Simulation summary

- CaHfN2O8 in P-3, on the lattice of SrHfN2O8: DD-r2SCANH theoretical direct band gap 7.234 eV
- Cs3SO4H in P-43m, #215, on the lattice of Cs3SO4F: MGGAC theoretical direct band gap 4.025 eV
- ordered Ga0.6Al0.4As in I-4m2, #119: GW (G0W0@PBE) (remark: doubtful: the k-mesh, or the interpolation on it, may be too coarse) theoretical direct band gap 1.803 eV [experiment: Ga0.6Al0.4As (alloy, F-43m): band gap 1.92 eV (film, 296 K, band-edge photoluminescence peak energy, composition by AES)]
- zinc-blende ZnSe in F-43m, +3.6% shear strain between [110] and [001]: HSE06 theoretical direct band gap 2.228 eV, total energy per atom referenced to zero strain 3.731 meV atom⁻¹, shearing stress 1.433 GPa [experiment: unstrained ZnSe (sphalerite, F-43m): band gap 2.58 eV (at Γ)]
- RbICl2 in P6_3/mmc, #194: HSE12 theoretical direct band gap 3.867 eV, direction-averaged hole mass m_h (harmonic mean) 2.286 m0
- MgTe in F-43m, at 3 GPa: HSE06 theoretical direct band gap 3.600 eV, direction-averaged hole mass m_h (harmonic mean) 0.422 m0 [experiment: MgTe (F-43m) at ambient pressure: band gap 3.6 eV]
- MgHgZnTe3 in Imm2, #44, +5.4% shear strain between [010] and [001]: HSE06 theoretical direct band gap 1.390 eV, direction-averaged hole mass m_h (harmonic mean) 0.265 m0, total energy per atom referenced to zero strain 6.663 meV atom⁻¹, shearing stress 1.210 GPa
- C4H9NO3 in P2_12_12_1, #19: r2SCAN+D4 theoretical direct band gap 5.694 eV
- In6AlSb7 in R3m, #160, -2% uniaxial strain along [0001]: r2SCAN theoretical direct band gap 0.283 eV
- Mg4ZnS5 in R3m: GW (G0W0@r2SCAN) theoretical direct band gap 4.467 eV
- ordered CdS0.25Se0.5Te0.25 in Pmm2, #25, at 2 GPa: HSE06@PBE theoretical direct band gap 1.208 eV
- BI3 in P63/m, at 8 GPa: B3LYP theoretical direct band gap 3.142 eV
- Rb2SnSb2 in Ibam, #72: HSE06 theoretical direct band gap 1.324 eV, arithmetic mean of the Voigt and Reuss shear moduli 6.26 GPa, Young's modulus (Voigt–Reuss–Hill average) 16.45 GPa, Hill-averaged Poisson ratio 0.314, polycrystalline longitudinal sound velocity 2.397 km s⁻¹, transverse elastic wave velocity in the polycrystal 1.248 km s⁻¹
- C10H4Br2N4S4 in P2_1/c, #14, at 1 GPa: rVV10 theoretical direct band gap 1.174 eV
- ordered NaBa0.5Sr0.5BO3 in Cm, #8: M06 theoretical direct band gap 6.189 eV
- Sr2Ca4SeTe5 in C2/m, #12, -1% uniaxial strain along [010]: MS0 theoretical direct band gap 2.792 eV